SnPbTi2O6 (Amm2) / MACE-MPA-0 (machine-learned potential) / volume per atom 13.3 Å3/atom
Mn2RhSe4 (C2/m), spins up-up-down / r2SCAN+SOC (remark: doubtful) / energy relative to the ferromagnetically initialized state -45.47 meV per Mn atom
orthorhombic Ag₂CrSe₂F (Pmmn, No. 59), FM state / r2SCAN / net magnetization 0.50 μ_B/atom
tetragonal LuPtC₂ (P4/nmm, No. 129), in the unit cell of LuNiC₂ / r2SCAN+rVV10 / calculated band gap 0.00 eV
cubic Co₂CuSn (Fm3̄m, No. 225) / r2SCAN+rVV10 / volume per atom 12.6 Å3/atom
orthorhombic SnGe₂SSe₂ (Imm2, No. 44) / r2SCAN / cell parameter a 3.897 angstrom / lattice constant b 5.749 angstrom / cell length c 12.96 angstrom / theoretical density 5.194 g cm⁻³ / average distance from each atom to its closest neighbor 2.619 angstrom
Cd3Zn2S5 (I-4m2) / r2SCAN / median photon energy of the optical transitions 6.416 eV
tetragonal Cd₄SnTe₅ (I4/mmm, No. 139) / MACE-MPA-0 (machine-learned potential) / lowest zone-center optical phonon frequency (negative if imaginary) 23.42 cm⁻¹
Sb4S3Se3, sheet / SCAN (remark: doubtful) / E_vac − E_VBM 5.64 eV
Mg2In4AlZnSn4 (I222), -1.5% biaxial strain in the (010) plane, other dimensions held / HSE06 / calculated band gap 0.00 eV
TiS (P-6m2), +2.4% biaxial strain in the (11-20) plane / r2SCAN / cell parameter a 3.314 angstrom / cell length c 3.294 angstrom / theoretical density 4.322 g cm⁻³ / average distance from each atom to its closest neighbor 2.502 angstrom / shortest Ti–neighbor distance in the first coordination shell 2.502 angstrom / longest Ti–neighbour distance in the first coordination sphere 2.528 angstrom; vs lab value: unstrained TiS (P-6m2): a = 3.287, c = 3.21 Å (powder); unstrained TiS (P63/mmc): density 4.57 g/cm³ (x-ray)
Heusler MnFe₂Si / PBEsol+DMFT / largest screened d-shell local moment in the paramagnetic phase 2.698 Bohr magnetons / largest instantaneous d-electron local moment 3.037 Bohr magnetons